[DFT-r2SCAN] orthorhombic ordered Zr0.5Ti0.25Hf0.25O2 [#21], on the lattice of Zr2TiGeO8: mean distance to the nearest neighbour = 1.963 Å, mean distance from the Hf site to its 6 nearest neighbours = 2.037 Å
[AK13] PbSi4C5 [P3m1]: electron effective mass = 0.47 m_e
[DFT-HSE06] GaAl3N4 [R-3m], -3% biaxial strain in the (0001) plane, other dimensions held: calculated smallest direct gap = 5.825 eV [experiment: Al0.75Ga0.25N (alloy, wurtzite, P63mc): band gap = 5.25 eV (film, 300 K, deep-UV photoluminescence)]
[PET-OMat-S (machine-learned potential)] orthorhombic Sr4N2Se [#63]: lowest optical phonon at the zone centre (negative if imaginary) = 32.18 cm⁻¹
[PBEsol+DMFT] tetragonal intermetallic V2Sn [#139], +2% biaxial strain in the (100) plane: largest lasting moment of a d shell in the paramagnet = 0.222 μB, largest instantaneous moment of a d shell = 1.935 μB, mass enhancement of the quasiparticles = 1.350
[DFT-PBEsol] tetragonal LiAlO2 (lithium aluminum oxide) [#122]: volume = 10.1 Å³/atom [experiment: LiAlO2 (P41212): volume = 10.43 Å³/atom (345 K, diffraction)]
[DFT-PBEsol] hexagonal RbYO2 (rubidium yttrium oxide) [#194]: lowest optical phonon at the zone centre (negative if imaginary) = 51.83 cm⁻¹, mean lattice thermal conductivity at 300 K = 7.844 W/(m K), lattice thermal conductivity across the c axis at 300 K = 9.179 W/(m K), lattice thermal conductivity along the c axis at 300 K = 5.175 W/(m K), mean lattice thermal conductivity at 300 K with a single isotope of each element = 7.918 W/(m K), mean electronic relative permittivity = 3.786
[DFT-PBEsol] In2GaPSb2 [I-4m2] (remark: without LO-TO splitting): highest zone-center phonon = 284 cm-1
[DFT-r2SCAN] monoclinic intermetallic Ti3WAl4 [#12]: density of states within about 0.2 eV of the Fermi level = 0.656 states/eV per atom
[PET-MAD-S 1.6 (machine-learned potential)] CaHe2ZrF6 [Fm-3m]: lowest optical phonon at the zone centre (negative if imaginary) = 32.84 cm⁻¹
[HSE03] Sr2Pd2Ag [Immm]: volume = 25.0 Å³/atom
[optB88-vdW] tetragonal CoSi2 (cobalt silicide) [#140], at 3 GPa: volume = 12.1 Å³/atom [experiment: CoSi2 (Fm-3m) at ambient pressure: volume = 12.87 Å³/atom (diffraction)]
[HISS] Pd2AuIn4 [C2/m] (remark: doubtful: the k-mesh, or the interpolation on it, may be too coarse; without LO-TO splitting): highest zone-center phonon = 166 cm-1
[TM] tetragonal NiZnSi (nickel zinc silicide) [#131]: volume = 13.6 Å³/atom
[SCAN+rVV10] trigonal NbMoS3Se [#156], -1.5% uniaxial strain along [11-20]: volume = 19.2 Å³/atom
[N12] orthorhombic intermetallic AuPd3In2 [#38]: formation energy = -0.48 eV/atom
[rVV10] triclinic Hg3Sb2Br2 [#2]: formation energy = -0.27 eV/atom
[PET-OMAD-S (machine-learned potential)] orthorhombic Ge [#55]: mean lattice thermal conductivity at 300 K = 14.37 W/(m K), mean lattice thermal conductivity at 300 K with a single isotope of each element = 15.14 W/(m K) [experiment: Ge (diamond, Fd-3m): thermal conductivity = 0.6 W/(cm K) (300 K)]
[r²SCAN-L] MgNbCu4 [F-43m]: volume = 13.9 Å³/atom
[DFT-r2SCAN] BeCdGe2P4 [I-4]: formation energy = -0.21 eV/atom
[r²SCAN+rVV10] Al2AsSb [P3m1], -1% biaxial strain in the (0001) plane: calculated band gap = 0.82 eV
[PET-OMAD-S (machine-learned potential)] tetragonal ordered Ba0.25Sr0.75NiSi [#107], +0.75% biaxial strain in the (100) plane: volume = 24.4 Å³/atom
[mBJ] orthorhombic B3PAsSb [#44], at 3 GPa: calculated smallest direct gap = 1.116 eV
[WC] KIrF6 [R-3m]: largest spin moment on one atom = 1.240 μB